Calculated properties

Formula & Symmetry & System & Functional & Remark & Total magnetic moment per atom [μB/atom] & experiment \\
\hline
RuAlCl$_{6}$ & R-3m, no. 166 & - & r²SCAN & not the ground state & 0.0 & - \\
BaSrNi$_{2}$O$_{6}$ & Fm-3m, no. 225 & - & LAK & doubtful & 0.3 & - \\
Eu$_{2}$Ag$_{6}$AlGa$_{3}$ & P-6m2, no. 187 & - & HSE & - & 1.2 & - \\
Ni$_{9}$In$_{2}$Sb & P-3m1, no. 164 & - & r²SCAN & - & 0.1 & - \\
copper metasilicate & Pmma, no. 51 & - & rMS-RPBEl & not the ground state & 0.2 & - \\
cubic BaFeO$_{3}$ & Pm-3m, no. 221 & biaxially strained by +1.2% in the (111) plane & r2SCAN-L & - & 0.7 & unstrained BaFeO3 (cubic perovskite, Pm-3m): saturation moment per atom = 0.7 μB (powder, in a saturating field, magnetisation) \\
LaFeCo$_{2}$ & R-3m, no. 166 & - & PBEsol+SOC & - & 1.0 & - \\
BaSr$_{2}$NiS$_{2}$O$_{2}$ & P1, no. 1 & - & GGA-PBEsol & - & 0.2 & - \\
VPb2Br6 & C2/m & on the lattice of VPb2I6 & LDA+U & - & 0.3 & - \\
Ba$_{2}$RuInO$_{6}$ & Fm-3m, no. 225 & biaxially strained by +1% in the (111) plane & AM05 & not the ground state & 0.3 & - \\
MnFeIr6Al4 & C2/m & - & r²SCAN & - & 0.8 & - \\
hcp nickel & - & - & HSE & doubtful: the cell isn't fully relaxed & 0.9 & Ni (fcc, Fm-3m): saturation moment per atom = 0.6 μB \\
WHfMoO6 & P1 & - & LDA & not the ground state & 0.0 & - \\
Sr$_{2}$RuZnO$_{6}$ & C2/m, no. 12 & - & PBEsol+SOC & - & 0.2 & - \\
MnSeF & P3m1, no. 156 & +2.25% shear deformation between [11-20] and [1-100] & MS-PBEl & - & 1.3 & - \\
Heusler Fe$_{2}$MnGa & - & - & GGA-PBEsol & not the ground state & 0.5 & - \\
CaNi4O8 & R-3m & +0.5% biaxial strain in the (0001) plane & optB86b-vdW+U & - & 0.2 & - \\
VWS3Se & P3m1 & - & v2-sregTM & - & 0.2 & - \\
Mn2NiPt9 & P-3m1 & - & r²SCAN & - & 0.9 & - \\
Ni7Ag & Fm-3m & - & HSE & - & 0.9 & - \\
VS2 & R3m & - & HSE06+D3(BJ) & - & 0.3 & - \\
Rh$_{2}$FeSb & I4/mmm, no. 139 & - & PBEsol+SOC & - & 0.8 & Rh2FeSb (phase not stated): saturation moment per atom = 0.7 μB (77 K, in 7 kOe) \\
CaCoPtO$_{6}$ & P312, no. 149 & in the CaIrPtO$_{6}$ lattice & HSE & - & 0.3 & - \\
Ag$_{2}$FeSiS$_{4}$ & Fmm2, no. 42 & - & r²SCAN & - & 0.0 & - \\